Simulation summary

Within GW (G₀W₀@PBEsol), WAu2S4 (space group P-42m) (+1.5% uniaxial strain along [110]) is found to have a calculated band gap of 1.3 eV. Cd4MgS4Se (space group I-4m2) was studied in DFT (LDA), where its calculated band gap equals 1.1 eV. Within GW (G₀W₀@PBE), Al5InN6 (space group P3m1) is found to have a calculated band gap of 2.7 eV. SiGeC2 (space group P-6m2) was studied in DFT (LDA), where its calculated band gap equals 1.3 eV. Within GW (G₀W₀@PBEsol), zinc-blende HfC is found to have a calculated band gap of 0.7 eV. TiSi2O6 (space group C222) (-2.25% biaxial strain in the (100) plane, other dimensions held) was studied in optB88-vdW, where its calculated band gap equals 4.3 eV. TaBiCa2O6 (space group I4/m) was studied in HSE06@PBE, where its calculated band gap equals 3.6 eV. Within HSEsol, Sn9Si3O16 (space group C222) is found to have a calculated band gap of 1.9 eV. Within HSE06@PBE, SnSi5Ge6 (space group Cm) is found to have a calculated band gap of 0.9 eV. Zn3MnSeTe3 (space group Amm2) (at 4 GPa) was studied in DFT-HSE06, where its calculated band gap equals 1.7 eV. wurtzite AlAs (space group P63mc) was studied in WC, where its calculated band gap equals 1.6 eV. When AlAs (F-43m) is measured, the band gap is 2.16 eV. Si2GeSn (space group P3m1) (-1.5% uniaxial strain along [1-100]) was studied in DFT-PBE, where its calculated band gap equals 0.0 eV.